DFT results

SnSi$_{5}$C$_{6}$ [P31m] / PET-OMat-S (machine-learned potential) / Hill shear modulus: 158.9 GPa / E$_{VRH}$: 373.5 GPa / elastic stiffness constant C$_{11}$: 425.2 GPa / elastic stiffness constant C$_{12}$: 98.94 GPa / elastic stiffness constant C$_{13}$: 51.82 GPa / elastic stiffness constant C$_{33}$: 469.8 GPa
CoPtPd$_{2}$Si$_{4}$ [Pm], +2% uniaxial strain along [010], other dimensions held / MACE-MPA-0 (machine-learned potential) / strain energy: 3.215 meV per atom / uniaxial stress (+ tensile, − compressive): 3.582 GPa
Ag$_{2}$HgGe [F$\bar{4}$3m], on the lattice of Ag2HgSn / PBE+D3(BJ) / density of states N(E) averaged over approximately E$_{F}$ ± 0.2 eV: 0.437 states/eV per atom / Fermi-surface average of v$_{F}$: 8.700 10⁵ m/s
magnesium metagermanate ilmenite / PET-MAD-S 1.6+D3(BJ) (machine-learned potential) / volume: 9.6 Å³ per atom [measured: volume 9.67 Å³/atom (diffraction)]
GeSiCSn [Pmm2], at 5 GPa / PBEsol+D3(BJ) / density of states N(E) averaged over approximately E$_{F}$ ± 0.2 eV: 0.257 states/eV per atom / Fermi-surface average of v$_{F}$: 8.599 10⁵ m/s
Ag$_{2}$PbO$_{2}$ (silver plumbite) [C2/c], +1.5% biaxial strain in the (001) plane / DFT (PBE) / theoretical energy gap: 1.40 eV
Ag$_{6}$InSn [P4/mmm], -1% biaxial strain in the (100) plane / LDA (VWN) / density of states N(E) averaged over approximately E$_{F}$ ± 0.2 eV: 0.291 states/eV per atom
InGaSe2 [P63mc], -0.5% biaxial strain in the (0001) plane / rev-vdW-DF2 / strain energy: 0.440 meV per atom / ⟨σ$_{∥}$⟩ (tension positive): -0.450 GPa
LiFeF$_{4}$ [I4$_{1}$/amd] / PBE0 (remark: not the ground state) / largest atomic spin magnetic moment: 4.352 Bohr magnetons
ZrN [P63/mmc] / DFT-LDA / volume: 12.1 Å³ per atom [measured: ZrN (Fm-3m): volume 11.99 Å³/atom (diffraction)]
NaAuCl$_{2}$ [Amm2] / PBE+D4 / density of states N(E) averaged over approximately E$_{F}$ ± 0.2 eV: 0.085 states/eV per atom
Zr$_{2}$Ti$_{2}$CoPt [C2/m] / EAM (force field) / volume: 17.6 Å³ per atom